Within PET-OMAD-S (machine-learned potential), LaCuS2 in P-421m is found to have an average volume per atom of 22.3 Å³ per atom. When LaCuS2 (P21/c) is measured, the volume is 20.86 Å³/atom (diffraction).

Within r²SCAN, Ta4CP2N in P-3m1 is found to have a formation enthalpy of -0.84 eV per atom.

Within LDA, TiPtAl2 in P4/mmm, tetragonal is found to have a formation enthalpy of -0.81 eV per atom.

In3GaP3As in Cm, monoclinic (+1.2% (001) biaxial strain) was studied in r²SCAN, where its lowest zone-centre optic mode frequency (negative when imaginary) equals 53.45 cm-1.